DFT results

[rev-vdW-DF2] Ge2SbGaTe5 (P3m1, trigonal), +3% biaxial strain in the (0001) plane: E(ε) − E(0) = 9.356 meV atom⁻¹, average in-plane stress (tensile positive) = 1.722 GPa
[rSCAN] CdPbO2 (P4mm) (remark: doubtful: it includes the strain energy of another functional's geometry): formation energy per atom = -1.09 eV per atom
[DFT-r2SCAN] Pb3HfZr2S9 (Cmmm, orthorhombic): formation energy per atom = -1.16 eV per atom
[rigid-ion Morse (force field)] ordered Ba0.5Sr0.5ZrO3 (Fm-3m, cubic), +1.6% biaxial strain in the (111) plane: V/N = 14.8 Å^3/atom
[DFT-PBE] AlBNP (Pm): computed band gap = 0.00 eV
[PET-OMAD-S (machine-learned potential)] Cd4Zn2S3Se3 (P3m1), +1.5% biaxial strain in the (0001) plane, other dimensions held: E(ε) − E(0) = 4.201 meV atom⁻¹, average in-plane stress (tensile positive) = 1.783 GPa
[SCAN] PbMg2SeTe2 (Imm2, orthorhombic), -1% uniaxial strain along [010]: E(ε) − E(0) = 0.248 meV atom⁻¹, tension-positive uniaxial stress = -0.223 GPa
[DFT-PBE] AuAg2Cd (P3m1, trigonal) (remark: without LO-TO splitting): highest phonon wavenumber at q = 0 (without LO–TO splitting) = 153 cm-1
[PBE+D3(BJ)] LaVSe4 (P2/m, monoclinic): V/N = 24.4 Å^3/atom
[DFT-PBEsol] MnP-type NiSi (Pnma): V/N = 11.8 Å^3/atom [experimental value: volume 12.15 Å³/atom (diffraction)]
[DFT-PBEsol] Sc2InAl3Mg3O12 (Cm), +1.5% biaxial strain in the (001) plane, other dimensions held (remark: doubtful): direction-averaged hole mass m_h (harmonic mean) = 2.366 m0
[DFT-PBEsol] InGaSb2 (Cm), Cm order: V/N = 31.6 Å^3/atom
[vdW-DF-cx] 1T-chromium diselenide, +3% biaxial strain in the (0001) plane: density of states N(E) averaged over approximately E_F ± 0.2 eV = 0.594 states/eV per atom, mean carrier speed at the Fermi energy = 3.851 10⁵ m/s, spin polarisation of the electronic states near the Fermi level = 63.67 %, maximum atom-resolved spin moment = 2.555 Bohr magnetons
[DFT-PBEsol] ZrTe2, sheet, -0.75% biaxial strain in its plane: minimum optical phonon frequency ω_min at the Γ point (imaginary modes negative) = 97.20 cm-1
[DFT-PBE] W3Ag (P2/m, monoclinic), -1% uniaxial strain along [010]: V/N = 16.4 Å^3/atom
[DFT-r2SCAN] CoAu2In3 (P3m1, trigonal): spin polarisation of the electronic states near the Fermi level = -7.87 %, maximum atom-resolved spin moment = 1.760 Bohr magnetons
[DFT-PBE] SnWO5 (I4mm, tetragonal) (remark: doubtful): direction-averaged hole mass m_h (harmonic mean) = 1.564 m0
[DFT-PBE] AuCu2In (F-43m, cubic), on the lattice of AuCu2Ti: average nearest-neighbor distance = 2.671 Å, average distance from the In site to its 8 nearest neighbors = 2.671 Å
[DFT (LDA)] SnTiS2Se2 (P3m1, trigonal): V/N = 21.0 Å^3/atom
[rev-vdW-DF2] In3Ge2 (R-3m, rhombohedral) (remark: doubtful: it includes the strain energy of another functional's geometry): formation energy per atom = 0.15 eV per atom
[MACE-MPA-0 (machine-learned potential)] monoclinic zirconium oxide (P2_1/c, monoclinic), at 7.5 GPa: ΔH relative to P42/nmc = -16.10 meV atom⁻¹
[DFT-r2SCAN] rocksalt titanium monocarbide (Fm-3m, cubic), at 2 GPa: density of states N(E) averaged over approximately E_F ± 0.2 eV = 0.128 states/eV per atom, m.p. = 3314 K [experimental value: TiC (halite, Fm-3m) at ambient pressure: melting point 3065 °C]
[DFT-PBE] Al4As3Sb (Pmm2): formation energy per atom = -0.39 eV per atom
[DFT-PBE] TiRuO4 (P-42_1m, tetragonal), +0.5% uniaxial strain along [001] (remark: without LO-TO splitting): highest phonon wavenumber at q = 0 (without LO–TO splitting) = 702 cm-1
[DFT-r2SCAN] half-Heusler ZrCoBi, +1.5% biaxial strain in the (110) plane: E(ε) − E(0) = 6.103 meV atom⁻¹, average in-plane stress (tensile positive) = 3.271 GPa
[EAM (force field)] CuAl3 (C2/m, monoclinic), +2.4% uniaxial strain along [100]: E(ε) − E(0) = 4.460 meV atom⁻¹, tension-positive uniaxial stress = 4.119 GPa
[MACE-MPA-0 (machine-learned potential)] WMo5 (C2/m, monoclinic), +1% biaxial strain in the (100) plane: E(ε) − E(0) = 4.149 meV atom⁻¹, average in-plane stress (tensile positive) = 4.145 GPa
[DFT-PBE] B2NP (R3m, rhombohedral) (remark: without LO-TO splitting): highest phonon wavenumber at q = 0 (without LO–TO splitting) = 971 cm-1
[HSE06@PBE] Zn2SSe (P3m1): computed band gap = 2.57 eV
[PET-OMat-S+D3(BJ) (machine-learned potential)] ordered AlP0.5As0.5 (R3m, rhombohedral): V/N = 21.5 Å^3/atom
[rSCAN] Ge4SSe2Te (Pm) (remark: doubtful: it includes the strain energy of another functional's geometry): formation energy per atom = -0.14 eV per atom
[r2SCAN+rVV10] HfSnS4 (P-4m2) (remark: doubtful): density of states N(E) averaged over approximately E_F ± 0.2 eV = 0.063 states/eV per atom